First-principles data

| compound | space group | case | functional | remark | result | experimental value |
|---|---|---|---|---|---|---|
| α-quartz silicon(IV) oxide | No. 152 | at 8 GPa | DFT-PBEsol | - | volume change -15.15 % | - |
| rock-salt barium monosulfide | - | -0.5% biaxial strain in the (001) plane | r²SCAN+D3(BJ) | - | mean atomic volume 32.6 Å³ per atom | unstrained BaS (Fm-3m): volume = 32.58 Å³/atom (diffraction) |
| β-sodium azide | - | +1.6% biaxial strain in the (0001) plane | DFT (LDA) | - | E_strain 0.929 meV per atom; average in-plane stress (tensile positive) 0.671 GPa | - |
| Ge3Si | No. 115 | -1.5% biaxial strain in the (001) plane | DFT-PBE | - | mean atomic volume 22.5 Å³ per atom | - |
| SrAg2Ge2 | I4/mmm | - | PET-OMAD-S (machine-learned potential) | - | Hill shear modulus 33.04 GPa; Young's modulus (Voigt–Reuss–Hill average) 85.22 GPa; elastic tensor component C11 115.5 GPa; elastic tensor component C12 26.03 GPa; elastic tensor component C13 54.91 GPa; elastic tensor component C33 108.1 GPa | - |
| Cu2TaZr | No. 187 | - | LDA (VWN) | doubtful | Fermi-surface average of vF 3.351 10⁵ m/s | - |
| AgCuSn2 | No. 164 | - | DFT-r2SCAN | doubtful: it includes the strain energy of another functional's geometry | formation energy 0.05 eV/atom | - |
| NbP | P-6m2 | - | LDA (VWN) | - | DOS within ~0.2 eV of EF 0.263 states/eV per atom; Fermi-surface average of vF 3.163 10⁵ m/s | - |
| rock-salt tantalum(IV) carbide | - | +0.8% biaxial strain in the (001) plane | DFT-r2SCAN | - | mean atomic volume 11.2 Å³ per atom | unstrained TaC (Fm-3m): volume = 11.04 Å³/atom (diffraction) |
| La4O4SeS | C2/m | - | DFT-PBEsol | - | mean atomic volume 19.7 Å³ per atom | - |
| AlB2-type yttrium diboride | - | - | MACE-MPA-0 (machine-learned potential) | - | lowest zone-center optical phonon frequency (negative if imaginary) 324.0 cm-1 | - |
| Ba2MoO8W | No. 82 | - | DFT (LDA) | doubtful | direction-averaged hole mass mh (harmonic mean) 2.724 m0 | - |
| NbC (columbium carbide) | No. 194 | - | DFT-PBE | doubtful | Fermi-surface average of vF 4.197 10⁵ m/s | - |
| CsCl-type RuTi | - | at 3 GPa | DFT-PBEsol | - | electrical resistivity at 300 K 4.9 μΩ cm | - |
| MgO2Zn | No. 187 | -1% biaxial strain in the (0001) plane | CHGNet 0.3.0 (machine-learned potential) | - | E_strain 1.667 meV per atom; average in-plane stress (tensile positive) -2.314 GPa | - |
| P2Sr2Zn | No. 139 | - | HSE06@PBE | - | calculated lowest direct band-gap energy E_dir 1.658 eV | - |